DFT results

monoclinic Al6NbTi [C2/m, no. 12] by rVV10 → density of states within about 0.4 eV of the Fermi energy 0.314 states/eV per atom
hexagonal tungsten disulphide [P63/mmc, no. 194], atomically thin sheet, 1 monolayer by rev-vdW-DF2 → conduction band minimum below the vacuum level 3.99 eV [experiment: WS2 (R3m): electron affinity = 3.62 eV (film, 1 layer, inverse photoemission with UPS)]
Ni2GeSi [P21/m], (001) surface, 17.0 Å film by LDA → work function 4.69 eV
rhombohedral bismuth(III) telluride [R-3m, no. 166] by GFN1-xTB (tight binding) → stiffness matrix element C11 65.31 GPa, stiffness matrix element C12 36.16 GPa, stiffness matrix element C13 38.23 GPa, stiffness matrix element C33 48.22 GPa, stiffness matrix element C44 -4.49 GPa [experiment: C11 = 68.5 GPa (280 K, ultrasound), C12 = 21.8 GPa (280 K, ultrasound), C13 = 27.04 GPa (single crystal, 300 K, sound velocity), C33 = 52 GPa (Brillouin scattering near the c axis), C44 = 27.38 GPa (single crystal, 300 K, sound velocity)]
rhombohedral ZnSiCl6 [R-3, no. 148], neutral v_Zn defect, supercell of 32 atoms by PBE+D3(BJ) → total spin moment per cell 1.992 μ_B, maximum local spin moment 0.118 μ_B
monoclinic Al2In2ScYN6 [C2, no. 5] by HSE → calculated band-gap energy 2.67 eV
indium(III) phosphide, thin (110)-oriented layer, roughly 10 Å in thickness, outermost P sites occupied by N by GGA-PBEsol → conduction band minimum below the vacuum level 4.66 eV
trigonal Sc2Ge2S5 [P-3m1, no. 164], Cl_S defect (next to 3 Ge and 3 Sc), substituted fraction x = 1/20 by MACE-MPA-0 (machine-learned potential) (remark: doubtful: it includes the strain energy of another functional's geometry) → energy of substitution -0.12 eV
rutile germanium oxide (001) surface, 5.8 Å thin film by GGA-PBEsol (remark: doubtful: it includes the strain energy of another functional's geometry) → E_surf 1.79 J/m^2
trigonal Al3GaN3P (11-20) surface [P3m1, no. 156], 8.3 Å thin film by GGA-PBE → conduction band minimum below the vacuum level 3.92 eV
tetragonal Sc2CdSe4 [P-42m, no. 111] by LDA → atomic volume 27.1 Å³ per atom
monoclinic ZnMgO2 [Cm, no. 8], neutral v_O defect (site 2 of 8), 32-atom supercell, referenced to the pure elements by SevenNet-l3i5 (machine-learned potential) → formation enthalpy 5.79 eV
Si3C [P3m1] by r²SCAN → unit-cell edge length a 3.420 Å, c 17.80 Å
trigonal tellurium (0001) surface [P3121, no. 152], 13.9 Å thin film by r2SCAN+rVV10 → work function 4.87 eV [experiment: Te (hexagonal, P3121): work function = 4.95 eV]
trigonal AlWN2 [P3m1, no. 156] by GGA-PBEsol → density of states within about 0.2 eV of the Fermi energy 0.666 states/eV per atom, mean Fermi speed 2.460 10⁵ m/s, Hill-averaged shear modulus GH 102.6 GPa, modulus of elasticity (Hill average) 271.5 GPa, stiffness matrix element C11 388.2 GPa, stiffness matrix element C12 161.0 GPa
cubic SnTiBa2O6 [Fm-3m, no. 225] by rigid-ion Morse (force field) → atomic volume 13.4 Å³ per atom
CoNiGeSi [Pmn21], (010) surface, 15.9 Å film by GGA-PBE → calculated band-gap energy 0.00 eV
Mo4Se3S5 [Cm], Sc substituting for Mo (site 2 of 4), 12.5% Sc by PBE+D3(BJ) (remark: doubtful: the moment doesn't fit the electron count, so bands are partly filled on this k-mesh) → total spin moment per cell 2.053 μ_B, maximum local spin moment 0.378 μ_B
Heusler Pd2LiGe, neutral Pd_Ge defect, 32-atom supercell, referenced to the pure elements by PET-OMat-S (machine-learned potential) → formation enthalpy 0.81 eV
rhombohedral Ga2GeTe (11-20) surface [R3m, no. 160], 8.3 Å thin film by PBE+D3(BJ) → conduction band minimum below the vacuum level 4.05 eV
tetragonal potassium chloroplatinite [P4/mmm, no. 123], neutral v_K defect, supercell of 28 atoms by r2SCAN+D3(BJ)-ATM → total spin moment per cell 1 μ_B, maximum local spin moment 0.129 μ_B
fcc Y [Fm-3m] by PET-MAD-S 1.6 (machine-learned potential) → atomic volume 33.3 Å³ per atom [experiment: Y (P63/mmc): volume = 33.01 Å³/atom (diffraction)]
hexagonal GaMn3 (0001) surface [P63/mmc, no. 194], 8.1 Å thin film by LDA → magnetization M 0.23 μ_B/atom
CoPdO2 delafossite, Cu_Pd defect, 14.3% Cu doping by GGA-PBEsol → unit-cell edge length a 2.810 Å, c 17.57 Å, average nearest-neighbor distance at the 2-coordinate dopant site 1.916 Å, relative change in volume per atom -0.618 %